Calculated properties

| Formula | Symmetry | Case | Theory | Remark | Result | measured |
|---|---|---|---|---|---|---|
| Sc₄BiSb₃Se₄ | I4mm | - | N12 | - | DOS within ~0.4 eV of EF 0.434 states/eV per atom; enthalpy of mixing ΔH_mix from the P4/nmm end members ScSbSe and ScBiSe 2.748 meV atom⁻¹ | - |
| SiC | Ama2 | - | HISS | - | volume 10.9 Å^3/atom | SiC (27-layer polytype, R3m): volume = 10.34 Å³/atom (diffraction) |
| K₂Na₂SnO₄ | C2/m | in the K₂Na₂PbO₄ lattice | r2SCAN50 | - | computed lowest direct band-gap energy E_dir 5.729 eV | - |
| PbTe | P6₃/mmc | - | DFT (PBEsol) | - | Hill shear modulus 20.26 GPa; VRH Young's modulus 52.47 GPa; C11 54.39 GPa; C12 30.33 GPa; C13 36.66 GPa; C33 75.64 GPa | PbTe (Fm-3m): Young's modulus = 58 GPa; PbTe (cubic, Fm-3m): shear modulus = 22 GPa (polycrystal, 293 K, isotropic average from single-crystal data) |
| B2 IrAl | - | biaxially strained by +2.25% in the (110) plane | WC | - | volume 13.8 Å^3/atom | - |
| CsCl-type LiPd | Pm-3m | under biaxial strain of +3% in the (111) plane, other dimensions fixed | DFT (PBEsol) | without LO-TO splitting | top zone-centre optical mode 387 cm^-1 | - |
| MgNb₂Si₂ | P4/mbm | - | HSE06 hybrid DFT | - | computed band-gap energy 0.00 eV | - |
| LaYSnSe | R3m | - | DFT (PBEsol) | - | directionally averaged resistivity–mean free path product 34.80 10⁻¹⁶ Ω m²; ρλ perpendicular to the c-axis 29.72 10⁻¹⁶ Ω m²; c-axis resistivity scaling figure of merit (ρ0λ) 52.83 10⁻¹⁶ Ω m²; ν (Hill average) 0.329; polycrystalline P-wave velocity 3.889 km s⁻¹; shear sound speed (polycrystalline) 1.962 km s⁻¹ | - |